Calculated properties

[PBEsol] orthorhombic ScZr₂P [#63]: frequency of the lowest Γ-point optical mode (negative values denote imaginary frequencies) = 104.7 cm⁻¹
[r²SCAN0] chalcopyrite CuAlS₂, Ir_Al, 1 out of 8 (remark: doubtful: the run may have ended in a false, metastable or unconverged electronic or spin state): calculated largest gap near EF = 0.976 eV, calculated gap between the highest occupied and lowest unoccupied levels = 0.000 eV [lab value: undoped CuAlS2 (chalcopyrite, I-42d): band gap = 3.5 eV (direct)]
[HISS] AsP [P3m1], sheet, 2 layers: calculated min. direct gap = 2.546 eV [lab value: bulk P0.5As0.5 (alloy, Cmce): band gap = 0.26 eV (absorption edge from polarised infrared reflection)]
[r²SCAN+rVV10] Nb3WSeTe7 [Cm], Ta substituting for Nb (site 2 of 3), 1 in 9 (remark: doubtful: it includes the strain energy of another functional's geometry): substitution energy = 0.40 eV
[HSE06] orthorhombic FeGaGe [#70], (010) face, d_slab = 4.3 Å: DOS within ~0.2 eV of EF = 0.292 states/eV per atom, degree of spin polarisation around EF = -28.20 %, largest local magnetic moment (spin contribution) = 2.936 μ_B
[r2SCAN] pyrite-type SiN₂: calculated band gap Eg = 5.77 eV
[LDA] trigonal ordered Ge₁.₅Si₃.₅C [#156], V_Ge⁰ (next to 4 Si), periodic cell with 48 atoms: DOS within ~0.4 eV of EF = 0.174 states/eV per atom
[PBEsol] orthorhombic SnSi₃C [#44]: polycrystalline transverse sound velocity = 3.702 km/s, Debye temperature ΘD from the average sound velocity = 467.1 K